DFT results

compound  symmetry  system  experiment  method  result
trigonal SSe7W4  P3m1  (0001) plane strained biaxially by +2.4%  -  GFN1-xTB (tight binding)  mean atomic volume 19.4 Å³ per atom
Ga3Li  Pm-3m  -2.4% biaxial strain in the (111) plane, other dimensions held  -  DFT-PBE  computed electronic band gap 0.00 eV
tetragonal Al2Co2Ti  I4mm  [100] axis strained uniaxially by +1%  -  PET-OMAD-S (machine-learned potential)  mean atomic volume 12.5 Å³ per atom
tetragonal InO4V  P-421m  -  InO4V (Cmcm): volume 13.53 Å³/atom (diffraction)  SevenNet-0 (machine-learned potential)  mean atomic volume 11.9 Å³ per atom